Computed values

With HSE06 hybrid DFT, we obtain for Sc2Co intermetallic (I4/mcm, no. 140) a formation energy per atom of -0.10 eV per atom. Experiment gives Sc2Co (I4/mcm) a formation enthalpy of -80.2 kJ/mol (give or take 0.02, by direct synthesis calorimetry).
Calculations on BaV2O5(SeO3) (Pnma) with optB88-vdW yield an average volume per atom of 14.1 Å³/atom. Experiment gives it a volume of 14.02 Å³/atom (296 K, diffraction).
Calculations on Ag2In2GeSe6 (Cc) with r2SCAN meta-GGA yield an atomization energy per atom of 3.16 eV per atom.
Calculations on rock-salt RbCl (Fm-3m, no. 225) (at the r2SCAN+rVV10 geometry) with B3LYP yield a calculated Eg (direct) of 6.62 eV. When it is measured, the band gap is 8.5 eV (rock salt, mostly low-temperature values).
Calculations on the magnesium oxide MgO with DFT (PBEsol) yield an optical dielectric constant of 3.25. When MgO (Fm-3m) is measured, the electronic permittivity is 2.95 (NaCl type, infrared reflectivity oscillator fit).
With B3LYP, we obtain for η-Ti4Ni2O an average volume per atom of 13.2 Å³/atom. In experiments on it, the volume is 12.98 Å³/atom (diffraction).
Calculations on AlB2-type HoB2 with revPBE+D3 yield an a-axis length of 3.243 Å and a cell parameter along the c axis of 3.799 Å. Measurements on HoB2 (P6/mmm) find a = 3.281, c = 3.811 Å (hexagonal).
Calculations on face-centered cubic Pb with SCAN yield a C33 of 53.0 GPa, a C44 of 18.4 GPa and a C66 of 18.4 GPa. Experiment gives it a C44 of 14.4 GPa (single crystal, 293 K, ultrasonic).